First-principles data

formula & space group & case & functional & remark & result & experiment \\
\hline
Al$_5$As$_6$In & C222 & - & PBEsol & - & longitudinal wave velocity of the polycrystalline aggregate 5.387 km s⁻¹; polycrystalline shear wave velocity 3.005 km s⁻¹; Debye characteristic temperature from elastic data 346.8 K & - \\
As$_4$BeCdSi$_2$ & I$\bar{4}$ & - & PBEsol & - & bulk modulus B 74 GPa & - \\
S$_5$Se$_2$Sn$_7$ & R$\bar{3}$m & - & PET-OMAD-S (machine-learned potential) & - & bulk modulus B 58 GPa & - \\
Mg$_2$S$_3$TeZn$_2$ & R3m & under biaxial strain of +0.75% in the (0001) plane & r2SCAN & without LO-TO splitting & highest optical phonon frequency at Γ 393 1/cm & - \\
Hf$_2$S$_6$Ti & R$\bar{3}$ & - & optB88-vdW & doubtful: it includes the strain energy of another functional's geometry & enthalpy of formation -1.78 eV atom⁻¹ & - \\
Be$_2$CdS$_2$Se & Imm2 & - & PBEsol & - & calculated minimum vertical band gap 1.647 eV & - \\
Cs2MnF5 & P4/mmm & - & r2SCAN & - & enthalpy of formation -3.05 eV atom⁻¹ & - \\
Mo2CuRh & I4/mmm & - & r²SCAN+rVV10 & - & mean density of states in a window of roughly ±0.2 eV centred on E$_F$ 1.064 states/eV per atom; average Fermi velocity 3.470 10⁵ m/s & - \\
GaLuO$_3$ & R32 & - & LDA & - & enthalpy of formation -2.93 eV atom⁻¹ & - \\
C$_4$GaTa$_2$Ti & P2/m & - & rev-vdW-DF2 & - & volume 10.8 Å^3/atom & - \\
RuGe & P6/mmm & - & r²SCAN+SOC & - & calculated E$_{gap}$ 0.00 eV & RuGe (B20 cubic, P213): band gap = 0.15 eV (ceramic, electrical resistivity) \\
BaCdSe$_4$Ti & P4/nbm & - & SevenNet-0 (machine-learned potential) & - & Voigt–Reuss–Hill shear modulus 8.14 GPa; E$_{Hill}$ 21.33 GPa; second-order elastic constant C$_{11}$ 30.74 GPa; second-order elastic constant C$_{12}$ 12.32 GPa; second-order elastic constant C$_{13}$ 11.58 GPa; second-order elastic constant C$_{33}$ 36.24 GPa & - \\
AuInLaPd & R3m & - & HSE06 & doubtful: it includes the strain energy of another functional's geometry & enthalpy of formation -0.84 eV atom⁻¹ & - \\
SeTi$_2$ & P6$_3$/mmc & under biaxial strain of -1.2% in the (0001) plane & LAK & - & volume 17.9 Å^3/atom & unstrained SeTi2 (Pnnm): volume = 16.46 Å³/atom (diffraction) \\
OPb$_5$Sb$_2$Te & P4/mmm & - & PBEsol & - & bulk modulus B 51 GPa & - \\
AlBaHfIr & F$\bar{4}$3m & - & r2SCAN & - & median energy of optical transitions 1.892 eV & - \\